{"compound": "WMo3S8", "space_group": "P-6m2, no. 187", "system": "neutral tungsten-on-molybdenum antisite (site 1 of 2), 48 atoms/cell", "method": "PBEsol", "computed max. energy gap near EF [eV]": 0.861, "computed E_gap (HOMO-LUMO) [eV]": 0.861}
{"compound": "InGaNSb(11-20) surface", "space_group": "P3m1, no. 156", "system": "film 5.8 angstroms in thickness", "method": "RPBE+D3", "remark": "doubtful: so small a gap may close between the k-points", "computed VBM–CBM gap [eV]": 0.03}
{"compound": "hexagonal close-packed Ru(10-10) surface", "system": "film 7.0 angstroms in thickness", "method": "PBE+rVV10L", "remark": "doubtful: it includes the strain energy of another functional's geometry", "γ_surf [J m⁻²]": 3.39}
{"compound": "Hf4ZrN5", "space_group": "Immm", "method": "r2SCAN", "near-Fermi-level density of states (DOS, window half-width ≈ 0.4 eV) [states/eV per atom]": 0.288}
{"compound": "HfMoN2(11-20) surface", "space_group": "P-6m2, no. 187", "system": "film 8.9 angstroms in thickness", "method": "vdW-DF-C09", "computed VBM–CBM gap [eV]": 0.00}
{"compound": "Fe2PdPt5", "space_group": "Fmmm, no. 69", "method": "EAM (force field)", "compression modulus [GPa]": 264}
{"compound": "Pt2Mo-type VNi2(001) surface", "space_group": "Immm, no. 71", "system": "film 3.8 angstroms in thickness", "method": "LDA", "γ_surf [J m⁻²]": 3.65}
{"compound": "NaBiSSe", "space_group": "R3m, no. 160", "method": "PBEsol", "lowest zone-center optical phonon frequency (negative if imaginary) [cm-1]": 83.32}
{"compound": "M'-LuTaO4(010) surface", "system": "film 16.2 angstroms in thickness", "method": "PBEsol", "γ_surf [J m⁻²]": 0.73}
{"compound": "AgCu", "space_group": "C2/m, no. 12", "method": "PBEsol", "cell volume per atom [Å3/atom]": 14.0}
{"compound": "SnSiO4(100) surface", "space_group": "C2, no. 5", "system": "film 10.0 angstroms in thickness", "method": "PBEsol", "ionization potential (IP) [eV]": 6.62}
{"compound": "InGaAs2(11-20) surface", "space_group": "P3m1, no. 156", "system": "film 4.2 angstroms in thickness", "method": "optB88-vdW", "electron affinity (EA) [eV]": 3.67}
{"compound": "Ge5Si7", "space_group": "P3m1, no. 156", "system": "gallium atom occupying a silicon lattice site (site 6 of 7), on 1 of 21 sublattice sites", "method": "r2SCAN", "remark": "doubtful: it includes the strain energy of another functional's geometry", "energy of substitution [eV]": 0.29}
{"compound": "Hf3TaSi8", "space_group": "C222, no. 21", "system": "neutral tantalum-on-hafnium antisite (next to 4 Hf and 10 Si), 24 atoms/cell", "method": "LAK", "near-Fermi-level density of states (DOS, window half-width ≈ 0.4 eV) [states/eV per atom]": 0.229}
{"compound": "Co3NiSi4(001) surface", "space_group": "P2_1, no. 4", "system": "film 8.9 angstroms in thickness", "method": "r2SCAN", "E_vac − EF [eV]": 4.73}
{"compound": "Ge3Si3N8", "space_group": "P-6, no. 174", "system": "neutral nitrogen vacancy (next to 3 Ge), 28 atoms/cell", "method": "LDA", "M_tot per cell [μB]": 1, "largest local magnetic moment (spin contribution) [μB]": 0.125}
{"compound": "LaCoSi", "space_group": "P4/nmm, no. 129", "system": "neutral hydrogen interstitial, 24-atom cell, chemical potentials of the pure elements", "method": "MACE-MPA-0 (machine-learned potential)", "formation energy E_f [eV]": -1.01}
{"compound": "Pb2ZrTiO6(010) surface", "space_group": "Amm2, no. 38", "system": "film 4.0 angstroms in thickness", "method": "PBE", "electron affinity (EA) [eV]": 3.41}
{"compound": "orthorhombic CsPbBr3(010) surface", "system": "film 9.1 angstroms in thickness", "method": "optB86b-vdW", "ionization potential (IP) [eV]": 6.01, "experiment": "CsPbBr3 (orthorhombic perovskite, Pnma): ionisation energy 5.3 eV (polycrystalline film, measured in air, photoelectron spectroscopy in air)"}
{"compound": "α-LiAlO2", "method": "MACE-MPA-0 (machine-learned potential)", "enthalpy of formation [eV per atom]": -2.85, "experiment": "LiAlO2 (P41212): formation enthalpy -1190 kJ/mol (298 K, Kubaschewski's thermochemical tables)"}
{"compound": "CrAsBr", "space_group": "P3m1, no. 156", "method": "rev-vdW-DF2", "cell volume per atom [Å3/atom]": 21.8}
{"compound": "SnCuO2", "space_group": "P4mm, no. 99", "system": "neutral copper-on-tin antisite, 32-atom cell, chemical potentials of the pure elements", "method": "PET-OMAD-S (machine-learned potential)", "remark": "doubtful: it includes the strain energy of another functional's geometry", "formation energy E_f [eV]": 1.88}
{"compound": "AgReO4(001) surface", "space_group": "I4_1/a, no. 88", "system": "film 5.7 angstroms in thickness", "method": "r2SCAN", "γ_surf [J m⁻²]": 0.27}
{"compound": "InGaSe2", "space_group": "P-3m1, no. 164", "system": "nanosheet, 4-layer stack", "method": "PBEsol+D3(BJ)", "electron affinity (EA) [eV]": 4.78}